Crystal; Space group; Case; Theory; Remark; Result; experiment
MgZnTe2; R3m; -; vdW-DF3-opt1; doubtful: it includes the strain energy of another functional's geometry; ΔEf -0.62 eV atom⁻¹; -
LaNi3ZnAl; No. 10; -; HSE12s+SOC; -; volume 15.7 Å³ per atom; -
Ba2TlTaO6; No. 225; -; r2SCAN; -; "theoretical density 8.379 g/cm^3; mean NN distance 2.208 Å; lattice constant a 8.431 Å; avg. NN distance at the Tl site (6 neighbors) 2.233 Å"; a = 8.42 Å (ordered perovskite)
RbNa2CuS2; No. 139; -; MACE-MPA-0 (machine-learned potential); doubtful: the cell is unstable against strain in DFT; "elastic modulus C11 41.44 GPa; elastic modulus C12 12.05 GPa; elastic modulus C13 20.58 GPa; elastic modulus C33 47.97 GPa; elastic modulus C44 -7.59 GPa"; -
SrCuYSe3; P21/m; -; PET-OMAD-S+D3(BJ) (machine-learned potential); -; "VRH shear modulus G 31.92 GPa; E_VRH 80.15 GPa; ν (Hill average) 0.256; polycrystalline longitudinal sound velocity 4.143 km/s; polycrystalline transverse sound velocity 2.374 km/s; Debye characteristic temperature from elastic data 274.9 K"; -
CaMg6La; No. 187; -; r²SCAN+SOC; -; DOS near EF (about ±0.2 eV) 0.792 states/eV per atom; -
InGaS3; Cmc21; +1.5% biaxial strain in the (010) plane; rVV10; -; volume 23.5 Å³ per atom; -
Ga3Sb2; No. 164; -; WC; -; DOS near EF (about ±0.2 eV) 0.364 states/eV per atom; -
NaLi2AgSr2S4; No. 8; -; PET-OMat-S (machine-learned potential); -; volume 22.4 Å³ per atom; -
Ca2BiSbO6; No. 12; on the lattice of Ca2InSbO6; PBEsol; -; theoretical band gap Eg 2.42 eV; -
In4S2Te3Se; No. 1; +1% biaxial strain in the (010) plane; HSE06; -; lowest zone-center optical phonon frequency (negative if imaginary) 35.20 cm^-1; -
rock-salt TiN; Fm-3m; -; AM05; -; "DOS near EF (about ±0.2 eV) 0.402 states/eV per atom; mean magnitude of the group velocity on the Fermi surface 7.294 10⁵ m/s; direction-averaged Drude plasma frequency 7.875 eV; bulk resistivity × MFP, directional mean 5.969 10⁻¹⁶ Ω m²"; plasma energy 7 eV
L10 PtPd; -; -; PBEsol; -; "resistivity–mean free path product in the basal plane 3.905 10⁻¹⁶ Ω m²; ρ0 × λ (∥ c) 4.200 10⁻¹⁶ Ω m²; energy relative to the CuPt-type phase 6.15 meV per atom"; -
fluorite-type CoSi2; Fm-3m; -1% biaxial strain in the (001) plane; OFR2; -; volume 12.4 Å³ per atom; unstrained CoSi2 (Fm-3m): volume 12.87 Å³/atom (diffraction)
Rb4Li2BiSb; No. 38; -1.5% uniaxial strain along [001]; r2SCAN; -; theoretical minimum vertical band gap 1.121 eV; -
Ti3ZrC4; No. 187; on the lattice of Hf3ZrC4; rSCAN; -; DOS near EF (about ±0.2 eV) 0.219 states/eV per atom; -